Simulation summary

At the r2SCAN level, triclinic scandium disilicate (space group P-1) shows a bulk modulus of 102 GPa.

According to HSE06, CaSiN2 (space group Pbca) has a calculated least direct gap of 4.86 eV. Measurements on CaSiN2 (Pbca) find an optical gap of 4.5 eV (at an unstated temperature, by diffuse reflectance).

According to r2SCAN, the (1 5 0) surface plane of orthorhombic ZrNiB2 (space group Cmcm) (no spin) has a work function of 4.13 eV.

According to r2SCAN, monoclinic K2Ba5Nb8O26 (space group Cm) has a share of the equilibrium shape on its main form of face of 57 %.

According to r²SCAN+rVV10, the (0001) surface plane of rhombohedral KNa3Li2Sb2 (space group R-3m) (remark: perhaps lowered by a distortion) has a surface energy of 0.40 J/m2.

At the r²SCAN+D4 level, the (0001) surface plane of rhombohedral Li14Ir5B10C10 (space group R-3m) shows a surface energy of 0.22 J/m2.

At the r2SCAN level, the (20-21) surface plane of hexagonal Zr3GeC2 (space group P63/mmc) shows a surface energy of 2.01 J/m2.

According to r2SCAN, tetragonal ZnIn2GeN4 (space group P-4) has a formation energy of -0.17 eV/atom.

At the r2SCAN level, tetragonal KAg2SbS4 (space group I-42m) shows a density of 4.13 g/cm³ and a cohesive energy of 3.10 eV/atom.

At the r²SCAN+rVV10 level, orthorhombic gold dioxide (space group Pnma) shows a shear modulus of 29 GPa and a Young's modulus of 79 GPa.

At the r²SCAN+rVV10 level, a neutral vacancy on the Te sublattice (V_Te) in monoclinic Tm16SbTe26 (space group C2) (remark: 4f moments left out) shows a change of the net moment by a vacancy of 0.00 μB.

At the r2SCAN level, monoclinic Hf3SbN3 (space group C2/m) shows a calculated band gap of 0.00 eV.

According to r2SCAN, cubic Zn(NH2)2 (space group I-43m) has a volume of 11.8 Å³/atom. When Zn(NH2)2 (I41/acd) is measured, the volume is 8.73 Å³/atom (diffraction).

At the HSE06 level, triclinic Sr8LaTa6O24 (space group P1) shows a calculated band gap of 1.41 eV.

According to r2SCAN, the (10-10) surface plane of hexagonal Ge3Te2O12 (space group P-6) (remark: may be polar) has a surface energy of 1.06 J/m2.

At the r2SCAN level, Cs2GaAlTi2O8 (space group P21) shows a volume of 18.6 Å³/atom.

According to r2SCAN, hexagonal LaB7C3N4 (space group P63/m) has a magnetic moment of 0.00 μB/atom.

At the r²SCANh level, cubic MgSc6C2O6 (space group Fm-3m) shows a formation energy of -2.82 eV/atom.

According to HSE06, cubic Gd3Bi5O12 (space group I-43m) has a calculated least direct gap of 3.86 eV.

At the r2SCAN level, rhombohedral Li3YPt2In2 (space group R3m) shows a mean surface energy of the equilibrium shape of 0.91 J/m², a share of the equilibrium shape on its main form of face of 24 %, a flatness of the equilibrium shape of 1.09, an elongation of the equilibrium shape of 1, a sphericity of the equilibrium shape of 0.96 and a formation energy of a 5 nm particle of -0.601 eV per atom.

According to r2SCAN, Ga2O3 (space group Ia-3) has a formation energy of -2.05 eV/atom. In experiments on Ga2O3 (C2/m), the formation enthalpy is -1089 kJ/mol (298.15 K).

According to r2SCAN, rhombohedral Pb2Hf5N4 (space group R-3m) has a formation energy of -1.35 eV/atom.

At the r²SCAN+rVV10 level, triclinic Hg2SbF6 (space group P-1) shows a density of 7.00 g/cm³, an energy above competing phases of -2 meV/atom and a cohesive energy of 3.11 eV/atom.

At the r2SCAN level, monoclinic Ba2La2FeCrTi2O12 (space group Pm) shows a calculated band gap of 0.98 eV.

According to r2SCAN, monoclinic TiTaFeCoAs2 (space group P21/m) has a shear modulus of 85 GPa and a Young's modulus of 221 GPa.

At the r2SCAN level, Ba2Pd3Ag14 (space group R-3m) shows a bulk modulus of 81 GPa.

According to r²SCAN+rVV10, SrPbTe2 (space group P-3m1) has a volume of 35.7 Å³/atom.

At the r2SCAN level, monoclinic La2ScAlO6 (space group P21/c) shows a formation energy of -3.72 eV/atom.

At the r2SCAN level, rhombohedral LiMnScWO6 (space group R3) shows a density of 5.88 g/cm³, an energy above competing phases of 40 meV/atom and a cohesive energy of 6.04 eV/atom.

According to r²SCAN+rVV10, triclinic Rh2Ge3Te3 (space group P1) has a magnetic moment of 0.00 μB/atom.

At the r2SCAN level, monoclinic HfZr3Sn4O12 (space group Pc) shows a shear modulus of 29 GPa and a Young's modulus of 70 GPa.

According to r²SCAN+rVV10, orthorhombic Ni2GaSn (space group Pmn21) has a formation energy of -0.24 eV/atom.